Calculations on HfZrNbN3 in P-3m1 (+1.5% biaxial strain in the (0001) plane) with PET-OMat-S (machine-learned potential) yield a V/N of 12 Å³ per atom.
Calculations on TiTaCu2 in Pmm2, orthorhombic with EAM (force field) (remark: doubtful: it relaxed to a cell whose proportions differ from the given one's by over 8%; without LO-TO splitting) yield an ω_max(Γ) of 265 cm^-1.
Calculations on InAl3N4 in Pm, monoclinic with PET-MAD-S 1.6+D3(BJ) (machine-learned potential) yield a V/N of 11 Å³ per atom.
With rev-vdW-DF2, we obtain for TiSnTe4 in P2/m, monoclinic a ΔHf of -0.4 eV per atom.
With PBEsol, we obtain for LaRhSi3 in I4mm, tetragonal (sheared by +3.6% between the [100] and [001] axes) a mean distance to the closest neighbouring atom of 2.510 angstrom, a shortest Rh–neighbor distance in the first coordination shell of 2.358 angstrom and a maximum first-shell Rh–neighbour separation r_max of 2.378 angstrom.
With SevenNet-l3i5 (machine-learned potential), we obtain for LiAgTa2O6 in R3 (remark: without LO-TO splitting) an ω_max(Γ) of 886 cm^-1.
Calculations on CuO in P6_3mc, hexagonal with WC (remark: doubtful: it includes the strain energy of another functional's geometry) yield a ΔHf of -0.4 eV per atom. Experiment gives CuO (C2/c) a formation enthalpy of -156 kJ/mol, or -0.808 eV/atom (298 K).
Calculations on LuLaRu6Si4 in P6/mmm with r²SCAN yield a unit cell dimension a of 5.574 angstrom, a lattice parameter c of 7.227 angstrom, a ρ_calc of 8.819 g/cm³, a mean distance to the closest neighbouring atom of 2.543 angstrom, a shortest Si–neighbor distance in the first coordination shell of 2.401 angstrom and a maximum first-shell Si–neighbour separation r_max of 2.438 angstrom.
With PBE, we obtain for ScHf2V in Pmm2 a ΔHf of 0.2 eV per atom.
Calculations on Ba2ZrTiO6 in P4/mmm, tetragonal with r2SCAN+rVV10 (remark: doubtful) yield a hole effective mass (harmonic mean over directions) of 1.286 m₀.
With revPBE, we obtain for wurtzite AlN in P6_3mc, hexagonal (uniaxially strained by +1.6% along [0001], zero transverse strain) a computed energy gap of 4.0 eV. When unstrained AlN (2H, P63mc) is measured, the band gap is 6.2 eV (300 K).
With r²SCAN, we obtain for SrTiO3 in P4mm (+1.6% biaxial strain in the (001) plane) a CBM effective mass of 0.63 m₀. As measured, SrTiO3 (Pm-3m) has an electron mass of 1.8 mₑ (roughly, a density-of-states mass, at light doping, below 9 K, from the electronic specific heat, on Nb-doped single crystals).
Calculations on zinc-blende AlP in F-43m (-0.8% biaxial strain in the (001) plane) with r²SCAN yield a min. optical phonon freq. at Γ (imag. as negative) of 443.7 cm^-1.
With PBEsol, we obtain for KAg2PS4 in I-42m, tetragonal (4 GPa) a CBM effective mass of 0.23 m₀.
Calculations on Y3C2Br in P-3m1, trigonal (biaxial ε∥ = -1.5%, (0001) plane) with PET-OMat-S (machine-learned potential) yield an E_strained − E_unstrained of 5.541 meV/atom and an average in-plane stress (tensile positive) of -3.085 GPa.
Calculations on Ga3InAs3Sb in Cm, monoclinic with GFN1-xTB (tight binding) yield a Debye temperature derived from elastic moduli of 235.1 K.